Calculated properties

At the r2SCAN, of the electrons alone level, Al₃RbTe₅ [Cm] shows a Δn of 0.141 and a refractive index (RI) of 2.448.
According to r2SCAN, of the electrons alone, ZnCuCsS₂ [I4̄m2] has a Δn of 0.212 and a refractive index (RI) of 2.280.
At the r2SCAN, of the electrons alone, at long wavelengths level, AgLuTe₂ [I4₁/amd] shows a Δn of 0.203 and a refractive index (RI) of 3.277.
At the r2SCAN, of the electrons alone, at long wavelengths level, Li4Ge4Te3Se3 [Cm] shows a Δn of 1.639 and a refractive index (RI) of 4.012.
According to HSE06, of the electrons alone, at long wavelengths, TlPbF3 [R3c] has a Δn of 0.061 and a refractive index (RI) of 1.756.
According to r2SCAN, of the electrons alone, at long wavelengths, RbTe4 [P21/c] has a Δn of 0.800 and a refractive index (RI) of 3.682.
According to r2SCAN, of the electrons alone, Au₂BrF [Cmm2] has a Δn of 0.398 and a refractive index (RI) of 2.502.
At the r2SCAN, of the electrons alone, at long wavelengths level, GeAsTe₂I [P3m1] shows a Δn of 2.115 and a refractive index (RI) of 5.070.
At the r2SCAN, of the electrons alone, at long wavelengths level, Pb₂IF₃ [P4/nmm] shows a Δn of 0.272 and a refractive index (RI) of 2.130.
According to r2SCAN, of the electrons alone, BiTeI [Pnma] has a Δn of 0.610 and a refractive index (RI) of 3.209.
Experiment gives MoTe2 (P63/mmc) a size of the birefringence of 1.54 (roughly, negative, for light of 1,550 nm, by spectroscopic ellipsometry, on exfoliated multilayer flakes) and a refractive index of 3.3 (2H, at 1550 nm, along c, spectroscopic ellipsometry). According to HSE06+D3, of the electrons alone, at long wavelengths, MoTe2 [P63/mmc] has a Δn of 0.892 and a refractive index (RI) of 4.060.
According to r2SCAN, of the electrons alone, at long wavelengths, CaCl₂O₄ [C2/m] has a Δn of 0.294 and a refractive index (RI) of 1.657.
According to HSE06+D3, of the electrons alone, at long wavelengths, AsTeI [R3m] has a Δn of 1.092 and a refractive index (RI) of 3.830.
As measured, PbI2 (P-3m1) has a refractive index of 2.7. According to r2SCAN, of the electrons alone, PbI2 [C2/m] has a Δn of 0.203 and a refractive index (RI) of 2.550.
At the r2SCAN, of the electrons alone, at long wavelengths level, ThNa₂P₂ [P3̄m1] shows a Δn of 0.579 and a refractive index (RI) of 2.850.
According to r2SCAN, of the electrons alone, at long wavelengths, RbB₂F₇ [P1] has a Δn of 0.013 and a refractive index (RI) of 1.338.
According to r2SCAN, of the electrons alone, at long wavelengths, NbCu₃Se₄ [I4̄2m] has a Δn of 0.115 and a refractive index (RI) of 3.924.
According to r2SCAN, of the electrons alone, at long wavelengths, Ti₂O₇C₄ [Cmmm] has a Δn of 0.330 and a refractive index (RI) of 2.156.
According to r2SCAN, of the electrons alone, at long wavelengths, Tl2Pd3Se4 [Fmmm] has a Δn of 0.523 and a refractive index (RI) of 3.840.
According to r2SCAN, of the electrons alone, at long wavelengths, BaGeP₂S₆ [P2₁] has a Δn of 0.286 and a refractive index (RI) of 2.325.
At the r2SCAN, of the electrons alone, at long wavelengths level, K4ZnP2 [R-3m] shows a Δn of 0.320 and a refractive index (RI) of 2.058.
At the r2SCAN, of the electrons alone, at long wavelengths level, Pb₃Sb₂Te₆ [P2/m] shows a Δn of 0.679 and a refractive index (RI) of 4.762.
As measured, In2S3 (γ, P-3m1) has a refractive index of 3.06 (300 K, As-doped). According to r2SCAN, of the electrons alone, at long wavelengths, In2S3 [R-3c] has a Δn of 0.020 and a refractive index (RI) of 2.798.
According to HSE06, of the electrons alone, at long wavelengths, NaTaB₂O₆ [R3̄] has a Δn of 0.238 and a refractive index (RI) of 1.760.
At the r2SCAN, of the electrons alone, at long wavelengths level, HfSeS [P3m1] shows a Δn of 0.928 and a refractive index (RI) of 2.938.
At the HSE06, of the electrons alone, at long wavelengths level, Bi2ScGaO6 [R3] shows a Δn of 0.052 and a refractive index (RI) of 2.240.
At the HSE06, of the electrons alone, at long wavelengths level, BiLiRb₂F₆ [P4/mmm] shows a Δn of 0.057 and a refractive index (RI) of 1.521.
According to r2SCAN, of the electrons alone, at long wavelengths, NbO2(ClO2) [Pc] has a Δn of 0.318 and a refractive index (RI) of 2.110.
At the r2SCAN, of the electrons alone, at long wavelengths level, KOCN [Ima2] shows a Δn of 0.128 and a refractive index (RI) of 1.528.
At the r2SCAN, of the electrons alone level, PdGe₂Se₄ [P2/m] shows a Δn of 0.649 and a refractive index (RI) of 2.982.
At the HSE06, of the electrons alone, at long wavelengths level, TiO₄Se [P2₁/c] shows a Δn of 0.162 and a refractive index (RI) of 1.972.
According to r2SCAN, of the electrons alone, Al₂InNaTe₄ [I422] has a Δn of 0.069 and a refractive index (RI) of 3.045.